Computed values

compound & symmetry & system & method & calculated largest energy gap near the Fermi level [eV] & calculated E_gap (HOMO-LUMO) [eV] & observed \\
\hline
Al2Ru & I4/mmm, No. 139 & Hg_Al, 1 in 18 & HSE06 hybrid DFT & 0.225 & 0.000 & undoped Al2Ru (Fddd): band gap = 0.3 eV (polycrystal, 95% dense, Arrhenius fit of resistivity above 500 K) \\
Li2BaAs2 & I4/mmm & Ca substituting for Li, 1 in 18 & HSE06 hybrid DFT & 0.600 & 0.000 & - \\